DFT results

tetragonal FePtNi6 (space group P4/mmm), -1.5% biaxial strain in the (001) plane by DFT (PBEsol) → strain along the (001) plane normal 1.744 %
CsVW2O9 (space group Cccm) by PBE+U → highest spin moment of any atom 0.000 μB
rhombohedral GeBi2Te4 (space group R-3m) by vdW-DF-cx → theoretical minimum direct band gap 0.518 eV; vs expt.: band gap 0.18 eV
BiSbSeTe2, nanosheet, +0.5% biaxial strain in its plane by DFT (PBE) (remark: doubtful) → ionization potential (IP) 5.1 eV
trigonal Re4S5SeTe2 (space group P3m1), at 2 GPa by PBE+D3(BJ) (remark: doubtful) → highest spin moment of any atom 0.180 μB
monoclinic ScYAl4N6 (space group Cm) by DFT (PBEsol) → orientationally averaged effective hole mass (harmonic average) 1.475 m₀
cubic CeRu4P12 (space group Im-3), at 2 GPa by DFT (PBEsol) (remark: doubtful: the gap is so narrow that the bands may be crossed or inverted) → theoretical minimum direct band gap 0.077 eV; vs expt.: CeRu4P12 (filled skutterudite, Im-3) at ambient pressure: band gap 0.08 eV (NMR)
cubic K2CuBiBr6 (space group Fm-3m), on the lattice of K2CuBiI6 by r²SCAN+D3(BJ) → effective mass of electrons 0.30 m₀
monoclinic Ti2NbN3 (space group C2/m) by MACE-MPA-0 (machine-learned potential) → lowest q = 0 optical phonon frequency ν_opt (minus sign if imaginary) 111.8 cm⁻¹
cubic Mn3Ga (space group Pm-3n), +1% uniaxial strain along [111], other dimensions held by DFT (PBEsol) → electronic DOS in a window of about ±0.2 eV centered on the Fermi energy 1.440 states/eV per atom, spin polarisation near the Fermi level 33.84 %, highest spin moment of any atom 0.328 μB, strain energy per atom 1.063 meV per atom, longitudinal stress in uniaxial tension (+) or compression (−) 3.295 GPa; vs expt.: unstrained Mn3Ga (I4/mmm): ordered moment 2 μB (powder, for Mn, neutron diffraction)
Mn6GaSn (space group P-6m2), spins ferromagnetic by vdW-DF → net magnetization 1.1 μB per atom
Hf2TiVN4 (space group P4mm) by PET-OMat-S (machine-learned potential) → E_form -1.6 eV atom⁻¹
trigonal Sc2YN3 (space group P-3m1) by DFT (PBEsol) → E_form -2.0 eV atom⁻¹
cubic TaNbCo4 (space group F-43m) by MACE-MPA-0 (machine-learned potential) → V/N 13 Å^3/atom
NaLaRu2O6 (space group P4/mmm) by DFT (PBE) → crystallographic density Dx 6.298 g/cm³, nearest-neighbor distance averaged over all atoms 2.101 Å, lattice parameter along the a axis 3.970 Å, unit-cell parameter c 7.698 Å, mean distance d_avg of the 12 nearest atoms from the Na site 2.869 Å
monoclinic HfZr3O8 (space group C2/m), -4.5% uniaxial strain along [010] by DFT (PBEsol) → lattice parameter along the a axis 9.834 Å, length of lattice vector b 6.173 Å, unit-cell parameter c 4.917 Å, crystallographic density Dx 6.455 g/cm³, nearest-neighbor distance averaged over all atoms 2.061 Å, shortest O–X distance (X in the first shell) 2.051 Å
monoclinic TaVMoO8 (space group Cm), -0.75% biaxial strain in the (010) plane by DFT (PBEsol) → V/N 13 Å^3/atom
rhombohedral LiNbF3 (space group R-3) by DFT (PBEsol) → V/N 10 Å^3/atom
orthorhombic Fe3PtPdNi (space group Pmm2) by DFT (PBEsol) → theoretical band-gap energy 0.0 eV
rhombohedral KCd4P3 (space group R-3m), +1.5% biaxial strain in the (0001) plane by HSEsol → theoretical minimum direct band gap 0.346 eV
WTiO4 (space group Cmmm) by PET-OMAD-S (machine-learned potential) → lowest q = 0 optical phonon frequency ν_opt (minus sign if imaginary) 75.87 cm⁻¹
CsV3F10 (space group Pmma) by PBE+U → E_form -3.2 eV atom⁻¹
hexagonal YIr5 (space group P6/mmm) by MACE-MPA-0 (machine-learned potential) → C44 83.70 GPa, Poisson's ratio (Voigt–Reuss–Hill average) 0.342, isotropic aggregate VP 4.609 km/s, speed of sound (shear waves, polycrystal) 2.256 km/s, Debye temperature from elastic constants 290.3 K
In2Ga5AlN8 (space group P3m1), +1.6% biaxial strain in the (0001) plane, other dimensions held by GFN1-xTB (tight binding) → strain energy per atom 4.593 meV per atom, average in-plane normal stress (+ tensile, − compressive) 3.187 GPa